{"formula": "orthorhombic SiP", "experiment": "band gap = 1.71 eV", "xc": "optB86b-vdW", "calculated direct band gap [eV]": 1.33}
{"formula": "Pb2(VO)3(SeO3)5", "sg": "Pnma", "case": "on the r2SCAN+U structure", "xc": "B3LYP", "calculated direct band gap [eV]": 4.03}
{"formula": "PdPb2", "sg": "#140", "experiment": "a = 6.849, c = 5.833 Å (CuAl2 type, X-ray diffraction)", "xc": "r2SCAN0", "a [angstrom]": 6.804, "lattice parameter c [angstrom]": 5.996}
{"formula": "GdNi", "sg": "#63", "experiment": "a = 3.764, b = 10.329, c = 4.242 Å (diffraction, on the paper's own axes)", "xc": "rev-vdW-DF2", "a [angstrom]": 3.717, "unit cell dimension b [angstrom]": 10.255, "lattice parameter c [angstrom]": 4.209}
{"formula": "skutterudite CeOs4P12", "experiment": "optical gap = 0.3 eV (filled skutterudite, optical)", "xc": "HSE06 hybrid DFT", "calculated direct band gap [eV]": 0.34}
{"formula": "phenakite (Be2SiO4)", "experiment": "formation enthalpy = -3.134 eV/atom (298 K, NIST-JANAF thermochemical tables)", "xc": "GGA-PBEsol", "heat of formation [eV per atom]": -2.84}
{"formula": "YGa2", "sg": "#191", "experiment": "formation enthalpy = -204 kJ/mol (give or take 0.024, by direct synthesis calorimetry)", "xc": "r2SCAN meta-GGA", "heat of formation [eV per atom]": -0.77}
{"formula": "spinel LiTi2O4", "sg": "Fd-3m", "xc": "DFT-LDA", "magnetic moment per atom [μB/atom]": 0.00}
{"formula": "diamond-cubic Ge", "sg": "Fd-3m", "experiment": "highest zone-centre phonon = 300 cm⁻¹ (at room temperature, by Raman spectroscopy, on intrinsic Ge)", "xc": "vdW-DF2", "remark": "without LO-TO splitting", "top zone-centre optical mode [1/cm]": 239}
{"formula": "YFe3", "sg": "#166", "xc": "vdW-DF3-opt2", "heat of formation [eV per atom]": -0.09}
{"formula": "CsBi4Te6", "sg": "C2/m", "experiment": "volume = 36.49 Å³/atom (293 K, diffraction)", "xc": "MS2", "average volume per atom [Å³ per atom]": 36.6}
{"formula": "monoclinic GeP", "sg": "C2/m", "experiment": "formation enthalpy = -21 kJ/mol (298.15 K)", "xc": "HSEsol", "heat of formation [eV per atom]": -0.02}
{"formula": "rock-salt EuSe", "sg": "Fm-3m", "experiment": "C44 = 22.8 GPa (NaCl type, single crystal)", "xc": "r2SCAN0", "C33 [GPa]": 112, "C44 [GPa]": 24.0, "C66 [GPa]": 24.0}
{"formula": "CdI2-type SnSe2", "experiment": "formation enthalpy = -125 kJ/mol (298 K)", "xc": "r2SCAN, corrected for spin-orbit coupling", "heat of formation [eV per atom]": -0.42}
{"formula": "monoclinic KClO3", "sg": "#11", "experiment": "formation enthalpy = -397.73 kJ/mol (298.15 K)", "xc": "r2SCANh", "heat of formation [eV per atom]": -0.78}
{"formula": "orthorhombic GdAlO3", "experiment": "optical gap = 7.08 eV (host exciton energy)", "xc": "r2SCAN+D4", "calculated energy gap [eV]": 4.84}
{"formula": "monoclinic CuO", "sg": "C2/c", "experiment": "volume = 10.11 Å³/atom (diffraction)", "xc": "SCAN", "average volume per atom [Å³ per atom]": 10.7}
{"formula": "α-BiB3O6", "sg": "C2", "experiment": "bulk modulus = 38 GPa (high-pressure powder XRD)", "xc": "HSE06 hybrid DFT", "bulk modulus B [GPa]": 52}
{"formula": "rhombohedral B4C", "experiment": "longitudinal speed of sound = 13780 m/s (rhombohedral, 300 K, nominally B4C), transverse speed of sound = 8900 m/s, or 8.9 km/s (300 K), Debye temperature = 1480 K (polycrystal, from elastic constants, ultrasonic pulse-echo overlap)", "xc": "rev-vdW-DF2", "longitudinal sound speed [km s⁻¹]": 13.6, "transverse sound speed cT [km s⁻¹]": 8.39, "ΘD [K]": 1409}
{"formula": "double perovskite Ba2MgWO6", "sg": "Fm-3m", "experiment": "static permittivity = 19 (complex perovskite, at microwave frequency)", "xc": "RPBE", "low-frequency dielectric constant": 28.6}
{"formula": "ThSi2-type BaGe2", "experiment": "a = 4.755, c = 14.73 Å (alpha-ThSi2 type, high-pressure phase, X-ray diffraction)", "xc": "optB88-vdW", "a [angstrom]": 4.792, "lattice parameter c [angstrom]": 14.864}
{"formula": "FeO", "sg": "Fm-3m", "experiment": "volume = 10.12 Å³/atom (298 K, diffraction)", "xc": "revPBE", "average volume per atom [Å³ per atom]": 10.0}
{"formula": "Na2In2GeSe6", "sg": "#9", "case": "based on the r²SCAN-rVV10 crystal structure", "experiment": "band gap = 2.47 eV (powder, UV-vis-NIR diffuse reflectance)", "xc": "B3LYP", "calculated energy gap [eV]": 2.71}
{"formula": "TlTaS3", "sg": "#62", "xc": "rev-vdW-DF2", "heat of formation [eV per atom]": -0.86}